DFT results

AM05 run on LaRu4Sb12 in Im-3 finished: mean atomic volume = 23.3 Å³ per atom
r²SCAN+D4 run on Mn7SiO12 in I41/acd finished: mean atomic volume = 10.4 Å³ per atom; vs measured: volume 10.19 Å³/atom (diffraction)
AM05 run on thorium oxide sulfide in P4/nmm finished: mean atomic volume = 17.3 Å³ per atom; vs measured: volume 17.66 Å³/atom (diffraction)
r²SCAN0 run on KV2O4(IO3)3 in Ima2 finished: mean atomic volume = 14.9 Å³ per atom; vs measured: volume 15.30 Å³/atom (293 K, diffraction)
r²SCAN+D4 run on LiCu3TiS4 in P-43m finished: mean atomic volume = 17.9 Å³ per atom
HSE06+D3 run on TiAl3-type VPt3 finished: mean atomic volume = 14.2 Å³ per atom; vs measured: volume 14.36 Å³/atom (diffraction)
PBE0 run on ZrGeTe4 in Cmc21 finished: mean atomic volume = 31.6 Å³ per atom; vs measured: volume 29.04 Å³/atom (150 K, diffraction)
PBE0 run on cadmium thiochromite thiospinel finished: mean atomic volume = 19.4 Å³ per atom; vs measured: volume 19.05 Å³/atom (diffraction)
optB86b-vdW run on AgAuTe4 in P2/c finished: mean atomic volume = 27.9 Å³ per atom; vs measured: volume 27.81 Å³/atom (diffraction)
HSEsol run on GaCl3 in C2/m finished: mean atomic volume = 31.8 Å³ per atom; vs measured: volume 29.31 Å³/atom (diffraction)
r²SCAN run on monoclinic tungstic oxide in P21/c finished: mean atomic volume = 13.4 Å³ per atom; vs measured: volume 13.24 Å³/atom (diffraction)
r²SCAN run on Heusler Ni2ZrAl finished: mean atomic volume = 14.1 Å³ per atom